hexagonal GaMn₃ (P6₃/mmc), at 2 GPa by DFT (PBEsol) (remark: not the ground state) → volume 11 Å³/atom
AgCuZnSnTe4 (Ama2) by hybrid DFT (HSE06) (remark: doubtful: it includes the strain energy of another functional's geometry) → formation energy -0.3 eV/atom
trigonal AlScSi₂ (P3̄m1) by DFT (PBEsol) → volume 17 Å³/atom
rhombohedral In₇Te₁₀ (R32), at 3 GPa by DFT (r2SCAN) → lattice constant a 14.56 Å, lattice constant c 18.66 Å, density 6.048 g/cm³, mean distance to the nearest neighbour 2.755 Å, shortest distance from Te to its first shell of neighbours 2.716 Å, longest distance from Te to its first shell of neighbours 2.847 Å [experimental value: In7Te10 (R32) at ambient pressure: a = 14.873, c = 18.91 Å (diffraction)]
tetragonal GeS₂ (I4̄2d), -1% (100) biaxial strain by MACE-MPA-0 (machine-learned potential) → volume 25 Å³/atom [experimental value: unstrained GeS2 (I-42d): volume = 22.88 Å³/atom (diffraction)]
monoclinic Mo₉Ta₂ (C2/m) by DFT (r2SCAN) → volume 16 Å³/atom
tetragonal GaMnGe (P4/nmm), +2% (001) biaxial strain by SevenNet-l3i5 (machine-learned potential) → energy relative to the unstrained cell 5.065 meV/atom, mean in-plane stress, positive in tension 2.517 GPa
triclinic HgCu₂SiS₂TeSe (P1), -4.5% (001) biaxial strain by DFT (PBEsol) → electron effective mass 0.09 m_e
PdSe2 (P21/c), -3% biaxial strain in the (010) plane, other dimensions held by r²SCAN+rVV10 → energy relative to the unstrained cell 16.96 meV/atom, mean in-plane stress, positive in tension -4.350 GPa
orthorhombic ReMoS₄ (Pmmn) by r²SCAN+D3(BJ) → volume 18 Å³/atom
cubic InCu₄Ca (F4̄3m), +2% (110) biaxial strain by PET-OMat-S (machine-learned potential) → volume 16 Å³/atom
GaIn2B2P4N (Imm2) by DFT (PBEsol) → formation energy -0.1 eV/atom
tetragonal SnAg₂MgSe₄ (I4̄2m), +1.5% (110) biaxial strain by PET-OMAD-S (machine-learned potential) → energy relative to the unstrained cell 2.771 meV/atom, mean in-plane stress, positive in tension 1.087 GPa
Ba2IrCuCd4 (Amm2) by PET-MAD-S 1.6 (machine-learned potential) → volume 26 Å³/atom
trigonal WHf₂Se₃Te₃ (P3m1) by PET-MAD-S 1.6 (machine-learned potential) (remark: doubtful: it includes the strain energy of another functional's geometry) → formation energy -0.9 eV/atom
cubic Ni₇W (Fm3̄m) by SevenNet-l3i5 (machine-learned potential) → bulk modulus 227 GPa